DFT-PBEsol run on α-Ti (P6_3/mmc) finished: c-axis electron-phonon resistivity at room temperature = 50.58 micro-ohm cm, electron-phonon coupling constant λ = 0.651, mean free path l_e of conduction electrons at room temperature = 2.528 nm [observed: resistivity = 48 μΩ cm (hexagonal, single crystal, along c, 298 K), electron–phonon coupling constant = 0.38 (hcp)]
DFT-PBEsol run on wurtzite BP (P6_3mc), +2% (0001) biaxial strain, out-of-plane dimension fixed finished: softest optical mode frequency at q = 0 (negative if unstable) = 208.1 1/cm
PET-MAD-S 1.6 (machine-learned potential) run on Ag3LaB2 (P6/mmm) finished: softest optical mode frequency at q = 0 (negative if unstable) = 88.26 1/cm
DFT-PBEsol run on ordered AlP0.5As0.5 (P-4m2), -1% biaxial strain parallel to (001) finished: hole conductivity effective mass (directional harmonic mean) = 0.282 mₑ, VRH shear modulus G = 42.67 GPa, Hill Young's modulus E_H = 109.2 GPa, C11 = 150.1 GPa, C12 = 35.21 GPa
r2SCAN+rVV10 run on LiBGeO4 (I-4), +1.6% (001) biaxial strain, out-of-plane dimension fixed finished: average electron effective mass = 0.58 mₑ
PBE+D3 run on ordered In0.5Ga0.5N (R-3m), -3% (0001) biaxial strain, out-of-plane dimension fixed finished: strain energy E_s = 32.78 meV per atom, ⟨σ_∥⟩ (tension positive) = -16.58 GPa
DFT-r2SCAN run on B2 RuSi finished: direction-averaged ω_p = 5.774 eV, product of resistivity and electron mean free path, averaged over directions = 17.75 10⁻¹⁶ Ω m²
DFT-PBE run on MgLi (P-6m2) finished: softest optical mode frequency at q = 0 (negative if unstable) = 147.8 1/cm
DFT-PBEsol run on ordered W0.5Mo0.5C (Imm2) finished: mean atomic volume = 10.2 Å³/atom
DFT-PBEsol run on rock-salt ZnO (remark: without LO-TO splitting) finished: maximum zone-center phonon frequency (no LO-TO splitting) = 236 1/cm [observed: ZnO (P63mc): highest zone-centre phonon = 551.7 cm⁻¹ (single crystal, 10 K, inelastic neutron scattering)]
DFT-r2SCAN run on PdK2Br4 (P4/mmm), +3% uniaxial deformation along [001] finished: length of lattice vector a = 7.405 Å, c-axis length = 4.423 Å, mass per unit volume = 3.452 g/cm³, average nearest-neighbor distance = 2.736 Å, minimum distance from Br to its nearest neighbors = 2.458 Å, maximum first-shell bond length around bromine = 2.458 Å [observed: unstrained PdK2Br4 (P4/mmm): a = 7.403, c = 4.293 Å, density = 3.559 g/cm³]
PET-OMAD-S (machine-learned potential) run on Ni2ZrSi2 (I4/mmm) finished: VRH shear modulus G = 66.92 GPa, Hill Young's modulus E_H = 177.2 GPa, C11 = 231.1 GPa, C12 = 105.7 GPa, C13 = 148.1 GPa, C33 = 259.2 GPa
GW (G₀W₀@PBE) run on fluorite-type HgF2 finished: computed electronic band gap = 2.58 eV
PBE+D3(BJ) run on ordered AlP0.5Sb0.5 (P3m1), -4.5% (0001) biaxial strain, out-of-plane dimension fixed finished: strain energy E_s = 55.31 meV per atom, ⟨σ_∥⟩ (tension positive) = -8.864 GPa
SevenNet-l3i5 (machine-learned potential) run on MgO finished: mean atomic volume = 9.6 Å³/atom [observed: volume = 9.34 Å³/atom (diffraction)]
DFT-PBEsol run on gamma-AlTi (P4/mmm), +2% uniaxial deformation along [110] finished: D(E) averaged from about 0.2 eV below to about 0.2 eV above E_F = 0.905 states/eV per atom, avg. Fermi velocity v_F = 3.717 10⁵ m/s, direction-averaged ω_p = 4.889 eV, product of resistivity and electron mean free path, averaged over directions = 8.678 10⁻¹⁶ Ω m², strain energy E_s = 2.605 meV per atom, axial stress under uniaxial loading (tensile positive) = 2.517 GPa
DFT (LDA) run on CsBr (Fm-3m), using the CsCl cell parameters finished: computed lowest direct bandgap = 4.782 eV [observed: unstrained CsBr (Pm-3m): band gap = 7.3 eV]
DFT-PBEsol run on zinc-blende AlP (F-43m) finished: bulk elastic modulus = 87 GPa [observed: bulk modulus = 95 GPa]
PET-MAD-S 1.6 (machine-learned potential) run on AlGaScN3 (P3m1) finished: softest optical mode frequency at q = 0 (negative if unstable) = 140.0 1/cm, lattice thermal conductivity at room temperature, averaged over x, y and z = 10.19 W m-1 K-1, phonon thermal conductivity κ_ph in the plane normal to c at room temperature = 10.54 W m-1 K-1, phonon thermal conductivity along the c-axis at room temperature = 9.467 W m-1 K-1, directionally averaged lattice thermal conductivity at room temperature without isotope scattering = 10.23 W m-1 K-1
DFT (LDA) run on TaHfN2 (P-6m2) (remark: doubtful: it includes the strain energy of another functional's geometry) finished: heat of formation = -2.04 eV per atom
DFT-r2SCAN run on galena (PbS), +3% biaxial strain parallel to (001) finished: mass per unit volume = 7.077 g/cm³, average nearest-neighbor distance = 2.965 Å, minimum distance from Pb to its nearest neighbors = 2.965 Å, maximum first-shell bond length around lead = 3.077 Å, (001) out-of-plane strain = -0.751 % [observed: unstrained PbS (cubic, Fm-3m): density = 7.5 g/cm³]
B3LYP run on InP, external pressure of 2 GPa finished: computed electronic band gap = 1.93 eV [observed: InP (sphalerite, F-43m) at ambient pressure: band gap = 1.35 eV (at Γ)]
DFT-r2SCAN run on CuAl (P4/mmm) finished: heat of formation = -0.18 eV per atom [observed: CuAl (C2/m): formation enthalpy = -9.8 kcal/mol (298 K)]
PBEsol+D3 run on alpha-quartz SiO2 (P3121), +1.2% uniaxial strain along [0001] finished: computed electronic band gap = 5.85 eV [observed: unstrained SiO2 (quartz, P3121): band gap = 9.0 eV (approximate)]